DFT results

With PBEsol0, we obtain for YAgO2 (P63/mmc) a calculated widest DOS gap near the Fermi level EF of 4.707 eV and a calculated gap between the highest occupied and lowest unoccupied levels of 4.707 eV. Calculations on a neutral oxygen vacancy (next to 3 Al and 1 Mg) in ordered Mg0.5Cd0.5Al2O4 (F-43m, cubic) (28 atoms per supercell) with HSE06@PBE yield a calculated widest DOS gap near the Fermi level EF of 2.564 eV and a calculated gap between the highest occupied and lowest unoccupied levels of 2.564 eV. Calculations on a substitutional gallium impurity at the silicon site in Cs2Se4Si (P-1, triclinic) (1/4 substitution) with PBEsol+D3(BJ) yield a calculated widest DOS gap near the Fermi level EF of 1.574 eV and a calculated gap between the highest occupied and lowest unoccupied levels of 0.000 eV. With HSE06@PBE, we obtain for neutral zinc on the beryllium site in BeZn3S4 (beryllium zinc sulfide) (R3m, rhombohedral) (32 atoms per supercell) a calculated widest DOS gap near the Fermi level EF of 3.757 eV and a calculated gap between the highest occupied and lowest unoccupied levels of 3.757 eV. With DFT (LDA), we obtain for GeN4Si2 (P2_1/m, monoclinic) a calculated widest DOS gap near the Fermi level EF of 3.723 eV and a calculated gap between the highest occupied and lowest unoccupied levels of 3.723 eV. Calculations on a neutral aluminum vacancy (site 2 of 2) in rhombohedral aluminum carbide (28 atoms per supercell) with DFT-PBEsol yield a calculated widest DOS gap near the Fermi level EF of 1.638 eV and a calculated gap between the highest occupied and lowest unoccupied levels of 0.000 eV. In the lab, undoped Al4C3 (R-3m) shows a band gap of 3.0 eV (approximate value). Calculations on a substitutional nitrogen impurity at the oxygen site (4-fold site) in ordered Hf0.25Zr0.5Ti0.25O2 (Fmm2, orthorhombic) (1/16 substitution) with DFT-PBEsol (remark: doubtful: it relaxed to a cell whose proportions differ from the given one's by over 8%) yield a calculated widest DOS gap near the Fermi level EF of 2.265 eV and a calculated gap between the highest occupied and lowest unoccupied levels of 0.299 eV. Calculations on a neutral bismuth vacancy (site 2 of 3) in α-Bi2O5Se (32 atoms per supercell) with DFT-r2SCAN yield a calculated widest DOS gap near the Fermi level EF of 1.994 eV and a calculated gap between the highest occupied and lowest unoccupied levels of 1.036 eV. With optB88-vdW, we obtain for Mg4Zn2O5Cl (Cm) (close pair) (remark: doubtful: the cells may differ in a second way, such as a distortion that only some of them made, so their differences needn't come from the stated change) a calculated widest DOS gap near the Fermi level EF of 2.131 eV and a calculated gap between the highest occupied and lowest unoccupied levels of 2.131 eV. Calculations on ordered Hf0.5Zr0.5O2 (P-4m2, tetragonal) (with -1% equibiaxial strain applied parallel to (001)) with DFT-PBE yield a calculated widest DOS gap near the Fermi level EF of 4.344 eV and a calculated gap between the highest occupied and lowest unoccupied levels of 4.344 eV. Calculations on a neutral Te vacancy in wurtzite ZnTe (P63mc) (36-atom cell) with DFT-PBE yield a calculated widest DOS gap near the Fermi level EF of 1.504 eV and a calculated gap between the highest occupied and lowest unoccupied levels of 1.504 eV. As measured, ZnTe (P63mc) has a band gap of 2.3 eV (nanostructure, micro-photoluminescence of single nanowires at room temperature). Calculations on a substitutional oxygen impurity at the chlorine site in silver chloride (R-3m, rhombohedral) (+2.4% biaxial strain in the (111) plane, 1/16 doping) with PBE+D3(BJ) yield a calculated widest DOS gap near the Fermi level EF of 0.753 eV and a calculated gap between the highest occupied and lowest unoccupied levels of 0.000 eV. In the lab, undoped AgCl (rock-salt, Fm-3m) shows a band gap of 3.2 eV (300 K, indirect). Calculations on a neutral aluminum vacancy (site 1 of 4) in Al6As3P2Sb (Cm, monoclinic) (36 atoms per supercell) with DFT-HSE06 (remark: doubtful) yield a calculated widest DOS gap near the Fermi level EF of 0.731 eV, a total spin moment per cell of 0.000 μ_B and a maximum spin magnetic moment on a single atom of 0.000 μ_B. Calculations on a neutral S-on-Hf antisite in a sheet of HfS2 (36-atom cell) with DFT (LDA) yield a calculated widest DOS gap near the Fermi level EF of 1.231 eV and a calculated gap between the highest occupied and lowest unoccupied levels of 1.231 eV. With B3LYP, we obtain for Br substituting for I in LiI (P63mc) (1 in 18) a calculated widest DOS gap near the Fermi level EF of 5.824 eV and a calculated gap between the highest occupied and lowest unoccupied levels of 5.824 eV. In the lab, LiI (P63mc) shows an optical gap of 6.12 eV (film, exciton spectrum). With r2SCAN+rVV10, we obtain for a substitutional nitrogen impurity at the sulfur site in ordered GeS0.5Se0.5 (Pmn2_1, orthorhombic) (1/8 substitution) a calculated widest DOS gap near the Fermi level EF of 1.200 eV and a calculated gap between the highest occupied and lowest unoccupied levels of 0.000 eV. In experiments on undoped GeS0.5Se0.5 (alloy, Pnma), the band gap is 1.38 eV (polarised absorption and photoreflectance).